DFT results

cubic Pt (space group Fm-3m), atomic hydrogen adsorbed on the (111) surface, H adsorbed at a mid-terrace hcp site, coordinated to 3 terrace Pt atoms, on unreconstructed stepped (557) with 13.6 Å terraces and close-packed, square-microfacet A steps, one H every 8.3 Å along the step direction / DFT-PBEsol (remark: converged only to about 0.04 eV) / work-function shift Δφ with respect to the clean surface -0.02 eV
SiF⁺ formation from gas-phase SiHF (e⁻ + SiHF → SiF⁺ + H + 2e⁻) / PBE0-D3(BJ)//ωB97X-D3(BJ) (remark: not checked against measurements) / thermodynamic threshold (T = 0 K) 10.51 eV
hydrogenated amorphous silicon carbide (SiC:H) with 42% H (modelled as Si40C44H60), reaction Si-C + H2O → Si-OH + H-C of one molecule with one Si-C bond, at one 1.9 Å bond picked as typical, with the attacked Si bonded to 4 C, and the leaving C to 2 H and 2 Si at angles of 106°, 108° and 109° to the bond, with the molecule beside it, before it reacts / r2SCAN+rVV10 (remark: the glass is a bond-switching model) / separation between the Si under attack and the departing C 1.89 Å / Si–O distance (attacked atom to the molecule's O) 5.68 Å / distance between the attacking molecule's oxygen and the transferring hydrogen 0.97 Å / separation between the departing carbon and the hydrogen being transferred 5.06 Å
SiCl* ⟶ Cl* + Si* dissociation on the Si-terminated (111) facet of CoSi2 / RPBE//rev-vdW-DF2 (remark: not checked against measurements) / energy of reaction with all species adsorbed separately 0.49 eV
polar orthorhombic (Pca21) HfO2 with Lu on 3.12% of the cation sites and Nb on 3.12% of the cation sites, stress-free, one quasi-random Hf30LuNbO64 cell, single domain, axis 1 the long one and 3 along the polarization as counted from fluorite / DFT-r2SCAN (remark: not checked against measurements) / C44 95 GPa / C55 91 GPa / C66 134 GPa
adsorbate-free Co(0001) surface, ordered monolayer of the carboxylic acid C3H6O2 (R-COOH → RCOO* + ½ H2, R = ethyl), grafting density 5.44 molecules/nm², 2 per simulation cell / optB88-vdW on rev-vdW-DF2 geometries (remark: not checked against measurements) / ΔE_rxn per molecule (vs uncoated surface + gas, negative if favourable) -1.26 eV
tetragonal Si2W (space group I4/mmm), freestanding 0.68-nm-thick (110)-oriented thin film, slab of 3 atomic layers, ordered O adlayer (5.6 atoms/nm²) on the top surface / RPBE on rescaled r2SCAN geometries (remark: not checked against measurements) / surface binding energy per adsorbed O atom with respect to ½ O2 (negative if favourable, not ZPE-corrected) -2.87 eV
amorphous phase of In-Ga-Zn-O with 1:3:6 cation stoichiometry, O atom (neighbours Ga at 1.82 Å (which has 4 O), Zn at 1.87 Å (4 O), Zn at 1.90 Å (4 O); 2.68 Å from the defect) at interstitial H (charge -1; as H on metal; nearest metals Zn at 1.6 Å, Zn at 1.6 Å, In at 2.7 Å, Zn at 3.1 Å and Zn at 3.2 Å) / DFT-r2SCAN (remark: not checked against measurements; a learned potential made the glass; usually not the lowest form at this charge; includes a lasting rearrangement of the glass; without the cell's charged background, about 0.2 eV higher per unit of positive charge; with the core hole its sign may differ) / initial-state oxygen 1s core-electron binding energy minus its mean value in the film without defects -0.74 eV / defect-induced initial-state shift in the O 1s binding energy of the same atom -1.12 eV
hydroxylated α-cristobalite SiO2(101) (single silanols, 4.9 OH/nm²), band of the bend of OH bonded to Si (mixed with the motion of the slab's own bonds; Si-O stretch of OH bonded to Si; 2 modes per cell) at the reacting site before the step O-H* + InMe3 → O-InMe2* + CH4, computational cell 1.6 nm² in area / rev-vdW-DF2 (remark: such values missed their lab check in r2SCAN+rVV10) / ω_harm (intensity-weighted mean) 976 1/cm
the gas-phase reaction Al(acac)3 + HF → AlF(acac)2 + Hacac, acac: acetylacetonato / transition-state theory on ωB97M-V//PBE0-D3(BJ) (remark: not checked against measurements; the barrier from the reactants' complex may be much higher) / log10 of the rate per molecule in s⁻¹ at a co-reactant partial pressure of 100 Pa and 200 °C -8.7 / log10 of the rate per molecule in s⁻¹ at a co-reactant partial pressure of 100 Pa and 300 °C -6.6 / log10 of the rate per molecule in s⁻¹ at a co-reactant partial pressure of 100 Pa and 400 °C -5.2
F on O's site in amorphous In-Ga oxide (In:Ga = 2:1), at an O site originally bonded to Ga at 1.85 Å, Ga at 1.87 Å, In at 2.30 Å / HSE06 (relaxed in HSE06) (remark: a learned potential made the glass; not checked against measurements; one site in one model; may include the glass's own relaxation; the glass itself moved as HSE06 relaxed it) / transition level ε(+1/-1) measured down from the CBM -1.22 eV
gaseous Ni(OAc)2, name: bis(acetato)nickel / PBE0-D3(BJ)//ωB97X-D3(BJ) (remark: the singlet is spin-contaminated, so the true gap may differ much; a ground state's spin is unsure) / singlet–triplet electronic energy gap (E_S − E_T) 0.04 eV
MnP-type IrSi (space group Pnma) / rev-vdW-DF2 (remark: has imaginary modes) / enthalpy of formation -0.64 eV atom⁻¹ [experiment: formation enthalpy -127.6 kJ/mol (powder, high-temperature mixing calorimetry)]
hydroxylated α-Al2O3(0001) with a bridging OH density of 15.3 nm⁻², band of the bend of OH bonded to two Al and Hf (the higher in wavenumber of 2 such; 2 modes per cell) at the reacting site before the step O-H* + O-HfCl3* → (O)2HfCl2* + HCl (earlier: HfCl4 binds at O-H and loses Cl as HCl), computational cell 1.4 nm² in area / r2SCAN+rVV10 (remark: such values missed their lab check in r2SCAN+rVV10) / ω_harm (intensity-weighted mean) 1106 1/cm / vibrational wavenumber in the harmonic approximation with hydrogen exchanged for deuterium 825 1/cm
orthorhombic NiSi (space group Pnma), suspended 0.77 nm diameter [100]-oriented nanowire, longitudinal transport at 300 K, one 20-atom Ni10Si10 unit per period / RPBE on rescaled r2SCAN geometries (remark: not checked against measurements; partly reconstructed from the ideal cut) / ballistic conductance at E − E_F = -0.2 eV 2.76 G₀ / ballistic conductance at E − E_F = -0.1 eV 1.75 G₀ / ballistic conductance at E − E_F = +0.1 eV 2.97 G₀ / ballistic conductance at E − E_F = +0.2 eV 2.77 G₀
bare TiN(100) slab, reaction Ru(EtCp)(dmpd) → Ru(dmpd)* + EtCp* (Ru(EtCp)(dmpd) = (2,4-dimethylpentadienyl)(ethylcyclopentadienyl)ruthenium), surface cell area 1.16 nm², p = 10 Pa / transition-state theory on rev-vdW-DF2//r2SCAN+rVV10 (remark: this method missed its lab check on sticking probabilities; a higher saddle may lie on the way; a lower path may exist; crowded by its periodic images; the product can fall back, so it assumes a further step that takes 1 s; with estimated vibrations) / log10 of the site-normalised net rate (s⁻¹) at 150 °C, parallel reactions not considered -8.2 / log10 of the site-normalised net rate (s⁻¹) at 250 °C, parallel reactions not considered -9.0 / log10 of the site-normalised net rate (s⁻¹) at 350 °C, parallel reactions not considered -9.8 / log10 of the site-normalised net rate (s⁻¹) at 450 °C, parallel reactions not considered -10.3